Q: What does PBE give for Bi2TiZr2Mg (Immm)?
A: The density of states within about 0.2 eV of the Fermi energy is 0.658 states/eV per atom.

Q: What does r2SCAN give for Ga4B2N3As3 (Cm)?
A: The mass density is 5.277 g/cc, the mean nearest-neighbour distance is 1.933 Å, the cell parameter a is 17.99 Å, the cell length b is 2.872 Å, the cell parameter along the c axis is 6.922 Å and the interaxial angle β in the conventional cell is 93.23 °.

Q: What does PBE give for In3GaSb4 (P-43m)?
A: The V/N is 34.8 Å3/atom.

Task: estimate the r2SCAN result for Hf5C3Ta2 (C2/m) (pressurized to 3 GPa).
Answer: density of states within about 0.2 eV of the Fermi energy 0.608 states/eV per atom

Task: estimate the PBEsol result for ZnMnO2 (P3m1) (+3% (0001) biaxial strain, out-of-plane dimension fixed).
Answer: density of states within about 0.2 eV of the Fermi energy 0.116 states/eV per atom, spin polarization near the Fermi level 78.57 %, largest on-site spin moment 4.365 Bohr magnetons, strain energy Es 18.28 meV per atom and average in-plane normal stress (+ tensile, − compressive) 7.651 GPa

Q: What does PBE give for PbPt2Co2Ge (P-6m2)?
A: The magnetic moment is 0.49 μB per atom.

Q: What does PBE give for a nanosheet of Bi2Sb4Se6Te3 (biaxial strain ε∥ = -1.2%)?
A: The electron affinity χ is 4.67 eV.

Task: estimate the PBE result for RuOsAs4 (P2/m).
Answer: lowest optical-branch frequency at the BZ center (negative for an imaginary mode) 128.9 cm^-1

Task: estimate the PET-OMat-S (machine-learned potential) result for ordered Ta0.5Nb0.5C (P-6m2).
Answer: heat of formation -0.41 eV/atom

When unstrained FeNi (P4/mmm) is measured, the volume is 11.49 Å³/atom (diffraction).
Task: estimate the PET-OMat-S (machine-learned potential) result for FeNi (C2/m) (under biaxial strain of -0.75% in the (100) plane).
Answer: V/N 11.1 Å3/atom

Q: What does r2SCAN give for RuTiBa2O6 (Fm-3m)?
A: The density of states at the Fermi level is 0.217 states/eV per atom, the spin polarization near the Fermi level is -100 % and the largest on-site spin moment is 1.127 Bohr magnetons.

Task: estimate the r2SCAN result for ZrRuP (Pnma) (-1% uniaxial strain along [001]).
Answer: longest P–X distance (X = first-shell neighbor) 2.767 Å and average lateral strain 0.316 %

Task: estimate the PBEsol result for Ga2NAs (P3m1).
Answer: density of states within about 0.2 eV of the Fermi energy 0.143 states/eV per atom

Task: estimate the r2SCAN result for Pt4S3Se3Te2 (Pm) (+1.6% uniaxial strain along [010]).
Answer: density of states within about 0.4 eV of the Fermi energy 0.191 states/eV per atom

Experiment gives GaP0.5As0.5 (alloy, F-43m) a band gap of 2.0 eV (300 K).
Q: What does HSE06@PBE give for ordered GaP0.5As0.5 (Ima2)?
A: The theoretical E_gap is 1.86 eV.

Task: estimate the LDA result for AlGaIn6N8 (P3m1) (+3% (0001) biaxial strain, out-of-plane dimension fixed).
Answer: mean nearest-neighbour distance 2.027 Å, shortest Al nearest-neighbour distance 1.899 Å and longest Al–X distance (X = first-shell neighbor) 1.954 Å

Q: What does HSE06@PBE give for AlGa3B2N6 (Cm) (pressurized to 8 GPa)?
A: The theoretical minimum direct band gap is 4.387 eV.

Task: estimate the PBEsol result for Ga4In2NSb5 (P3m1).
Answer: V/N 27.6 Å3/atom

As measured, MgGeP2 (sphalerite, F-43m) has a density of 2.92 g/cm³ (298 K, X-ray).
Q: What does PBE give for chalcopyrite MgGeP2?
A: The mass density is 2.925 g/cc, the mean nearest-neighbour distance is 2.405 Å, the cell parameter a is 5.798 Å, the cell parameter along the c axis is 10.73 Å and the average distance from the Mg site to its 4 nearest neighbors is 2.551 Å.

Q: What does MACE-MPA-0 (machine-learned potential) give for ReWO6 (I4/mmm)?
A: The V/N is 14.0 Å3/atom.

Q: What does MACE-MPA-0 (machine-learned potential) give for Fe3NiB4 (Imm2) (-3% uniaxial strain along [001])?
A: The strain energy Es is 7.899 meV per atom and the uniaxial stress (tension positive) is -10.75 GPa.

Task: estimate the PBE result for CsGaRe2O6 (P4/mmm).
Answer: density of states within about 0.2 eV of the Fermi energy 0.545 states/eV per atom

Q: What does r2SCAN give for TaP (P-6m2)?
A: The V/N is 15.8 Å3/atom.

Q: What does PBE give for SnBaO2 (P4mm) (under biaxial strain of -2.25% in the (001) plane)?
A: The strain energy Es is 3.600 meV per atom and the average in-plane normal stress (+ tensile, − compressive) is -1.293 GPa.

Q: What does HSE06@PBE give for Mg4SSeTe2 (P-42m) (-0.5% biaxial strain in the (001) plane)?
A: The theoretical minimum direct band gap is 2.624 eV.

Measurements on InTe (I4/mcm) find a bulk modulus of 28.7 GPa (high-pressure diffraction).
Task: estimate the PET-MAD-S 1.6+D3(BJ) (machine-learned potential) result for InTe (C2/m) (at the lattice parameters of InSe).
Answer: compression modulus 54 GPa

Q: What does PBE give for Au3RbS2 (C2/m) (-2.25% [010] uniaxial strain)?
A: The CBM effective mass is 0.39 m_0.

Task: estimate the PBEsol result for Ga2Fe3Mn3 (C2/m) (under biaxial strain of +2.4% in the (010) plane).
Answer: V/N 11.7 Å3/atom

Q: What does HSE06 give for GeSi5C6 (P31m) (+1% (10-10) biaxial strain, out-of-plane dimension fixed)?
A: The theoretical minimum direct band gap is 3.224 eV.

Task: estimate the PBE result for body-centered cubic V.
Answer: density of states within about 0.2 eV of the Fermi energy 1.788 states/eV per atom and average Fermi velocity 3.914 10⁵ m/s

Task: estimate the r2SCAN result for NbHfC2 (P4/mmm) (under biaxial strain of +0.8% in the (100) plane).
Answer: density of states within about 0.2 eV of the Fermi energy 0.286 states/eV per atom, average Fermi velocity 7.429 10⁵ m/s, strain energy Es 2.876 meV per atom and average in-plane normal stress (+ tensile, − compressive) 4.926 GPa

Q: What does LDA give for AlIn6As4Sb3 (Imm2) (under biaxial strain of -0.5% in the (001) plane)?
A: The V/N is 29.2 Å3/atom.